Computed values

## Mg2Hg3S5 [R-3m]
PET-OMat-S (machine-learned potential) results
remark: without LO-TO splitting
top zone-centre optical mode: 317 cm⁻¹

## RbAs [Cmcm]
PET-OMat-S (machine-learned potential) results
cell volume per atom: 35.7 A^3/atom
experiment: RbAs (P212121): volume 34.27 Å³/atom (diffraction)

## MgHg3S2Te2 [Pm]
HSE06 hybrid DFT results
computed band gap: 0.42 eV

## K2NiF4-type Rb2MgF4
DFT (PBEsol) results
lowest zone-centre optic mode frequency (negative when imaginary): 79.71 cm⁻¹
Tr(κ_L)/3 at 300 K: 2.729 W/(m·K)
lattice thermal conductivity perpendicular to the c axis at 300 K: 3.193 W/(m·K)
c-axis lattice thermal conductivity at 300 K: 1.801 W/(m·K)
Tr(κ_L)/3 at 300 K with zero isotopic mass variance: 2.744 W/(m·K)

## Cs2PbZnF6 [Fm-3m]
r2SCAN meta-GGA results
cell volume per atom: 18.2 A^3/atom

## Ta3Mo [Cmcm]
DFT (PBEsol) results
cell volume per atom: 17.0 A^3/atom

## Sn2CSi [R3m]
DFT-LDA results
enthalpy of formation: 0.61 eV atom⁻¹

## Mg2NbAg3 [P4/mmm]
DFT (PBEsol) results
remark: doubtful
total EPC strength λ: 0.392

## W2SiGe [Cmmm]
DFT (PBEsol) results
enthalpy of formation: 0.27 eV atom⁻¹

## Cd4SSeTe2 [I-42m]
DFT (PBEsol) results
harmonic mean of the directional hole effective masses: 0.138 m_e
G_VRH: 14.81 GPa
aggregate Young's modulus Y (VRH): 40.27 GPa
elastic constant C11: 60.35 GPa
elastic constant C12: 42.29 GPa

## TiS [P63/mmc], -1.6% biaxial strain in the (10-10) plane
r2SCAN meta-GGA results
average electron speed at the Fermi level: 2.840 10⁵ m/s
energy difference ΔE with respect to the unstrained lattice: 5.920 meV atom⁻¹
average in-plane stress (tensile positive): -4.258 GPa

## ScAl3N4 [Amm2], -1.6% uniaxial strain along [010]
DD-r2SCANH results
computed smallest direct gap: 5.003 eV

## ZrGe2S5Te [Cm]
MACE-MPA-0 (machine-learned potential) results
remark: doubtful: it includes the strain energy of another functional's geometry
energy of mixing ΔE_mix (reference states: Ge3S5Te and Zr3S5Te, both in space group P31m): 15.72 meV atom⁻¹

## Ga3BP4 [P-4m2]
r2SCAN0 results
computed band gap: 2.19 eV

## Sr3AlIn2 [P4/mmm]
HSE06 hybrid DFT results
computed band gap: 0.00 eV

## PbTi2SnO6 [Amm2], +1.2% biaxial strain in the (001) plane
DFT (PBEsol) results
energy difference ΔE with respect to the unstrained lattice: 1.466 meV atom⁻¹
average in-plane stress (tensile positive): 1.476 GPa

## Sr4AsSbBr2 [P2/m]
DFT (PBEsol) results
enthalpy of formation: -1.57 eV atom⁻¹

## YSc3O6 [R-3]
r2SCAN meta-GGA results
lowest zone-centre optic mode frequency (negative when imaginary): 136.3 cm⁻¹
Tr(κ_L)/3 at 300 K: 9.740 W/(m·K)
lattice thermal conductivity perpendicular to the c axis at 300 K: 11.03 W/(m·K)
c-axis lattice thermal conductivity at 300 K: 7.166 W/(m·K)
Tr(κ_L)/3 at 300 K with zero isotopic mass variance: 9.742 W/(m·K)

## SiO2 [C2221], at 4 GPa
DFT (PBEsol) results
cell volume per atom: 13.0 A^3/atom
experiment: SiO2 (C2221) at ambient pressure: volume 15.08 Å³/atom (diffraction)

## RhAu [I41/amd], on the lattice of RhPt
HSE06 hybrid DFT results
remark: without LO-TO splitting
top zone-centre optical mode: 244 cm⁻¹

## Ta4CoSi [I422]
r2SCAN+rVV10 results
density of states within about 0.2 eV of the Fermi energy: 0.847 states/eV per atom

## potassium niobium oxide [R-3]
WC results
computed band gap: 3.99 eV

## LaLuSbTe [R3m]
MACE-MPA-0 (machine-learned potential) results
remark: without LO-TO splitting
top zone-centre optical mode: 138 cm⁻¹

## GaBN2 [Pmc21]
PBEsol+D3(BJ) results
remark: doubtful: it includes the strain energy of another functional's geometry
energy of mixing ΔE_mix (reference states: GaN and BN, both in space group P63mc): 240.5 meV atom⁻¹

## NaAgHgGeSSe3 [P1]
DFT (PBEsol) results
cell volume per atom: 25.8 A^3/atom

## Ge3Si2C [P3m1], +1% biaxial strain in the (10-10) plane
DFT-LDA results
density of states within about 0.2 eV of the Fermi energy: 0.102 states/eV per atom
energy difference ΔE with respect to the unstrained lattice: 2.141 meV atom⁻¹
average in-plane stress (tensile positive): 2.037 GPa

## SnGeSeTe [Pmc21]
rVV10 results
cell volume per atom: 29.7 A^3/atom

## GaGeAs [R-3m]
MACE-MPA-0 (machine-learned potential) results
elastic constant C44: 21.58 GPa
Poisson's ratio (Hill): 0.303
Vickers hardness predicted by an empirical model: 4.158 GPa
polycrystalline longitudinal sound velocity: 4.403 km s⁻¹
polycrystalline shear wave velocity: 2.340 km s⁻¹
Debye temperature Θ_D from the average sound velocity: 270.2 K

## Ba2SrO3 [P-3m1]
DFT (PBEsol) results
average electron effective mass: 0.51 m_e

## Hf2CN4 [P-3m1]
PET-OMat-S (machine-learned potential) results
elastic constant C44: 24.23 GPa
Poisson's ratio (Hill): 0.402
polycrystalline longitudinal sound velocity: 5.148 km s⁻¹
polycrystalline shear wave velocity: 2.086 km s⁻¹
Debye temperature Θ_D from the average sound velocity: 303.8 K

## osmium(VIII) oxide [I-42m], at 2 GPa
HSE06+D3 results
remark: without LO-TO splitting
top zone-centre optical mode: 1070 cm⁻¹

## Mg2Hg2ZnS5 [Cm]
PET-OMat-S (machine-learned potential) results
B_0: 55 GPa